Calculated properties

Compound, Space group, Case, Method, Remark, Result, experiment
O4SiSn, Fmmm, at 6 GPa, DFT (PBE), -, lattice constant b 13.08 Å; lattice constant c 14.59 Å; density 2.649 g/cm³; mean distance to the nearest neighbour 1.699 Å; mean distance from the Sn site to its 4 nearest neighbours 1.882 Å, -
AlTaO4, I-4m2, -3% biaxial strain in the (001) plane, DFT (PBE), -, "energy relative to the unstrained cell 23.75 meV/atom; mean in-plane stress, positive in tension -10.65 GPa", -
N6Nb4TaTi, P3m1, +6.75% shear strain between [0001] and [1-100], rev-vdW-DF2, -, calculated band gap 0.0 eV, -
Ge4SSe3, Pm, +2% biaxial strain in the (001) plane, HSE06@PBE, -, calculated band gap 1.6 eV, "GeS0.25Se0.75 (alloy, Pnma): band gap 1.27 eV (nanostructure, diffuse reflectance)"
In8SSe5Te2, -, "two-dimensional crystal, -3% uniaxial strain in its plane, at right angles to a shortest lattice vector", DFT (PBEsol), -, calculated smallest direct gap 1.681 eV, -
NiSi2, Fm-3m, -2.4% uniaxial strain along [001], GFN1-xTB (tight binding), -, volume 15 Å³/atom, unstrained NiSi2 (Fm-3m): volume 13.17 Å³/atom (diffraction)
Li2NbO6Ta, R-3, +1.5% shear strain between [11-20] and [1-100], DFT (PBE), doubtful, hole mass (harmonic mean over directions) 1.780 m_e, -
CuS, P42/mmc, at 20 GPa, PET-MAD-S 1.6 (machine-learned potential), -, volume 15 Å³/atom, CuS (P63/mmc) at ambient pressure: volume 17.01 Å³/atom (diffraction)
Al2AsSb, P3m1, +1.5% uniaxial strain along [1-100], DFT (PBE), -, volume 27 Å³/atom, -
CaMgNH, I41md, +1.5% biaxial strain in the (100) plane, DFT-LDA, -, volume 13 Å³/atom, -
CaCl2, Fm-3m, +2% biaxial strain in the (001) plane, AM05, -, lowest optical phonon at the zone centre (negative if imaginary) 129.6 cm⁻¹; mean electronic relative permittivity 3.106; long-wavelength refractive index (mean over directions) 1.762; birefringence (extraordinary less ordinary index) -0.003, unstrained CaCl2 (phase not stated): refractive index 1.52 (orthorhombic)
ReO3-type AlF3, -, +1.5% biaxial strain in the (111) plane, HSE06@PBE, -, calculated band gap 9.8 eV, unstrained AlF3 (R-3c): band gap 11.0 eV (approximate value)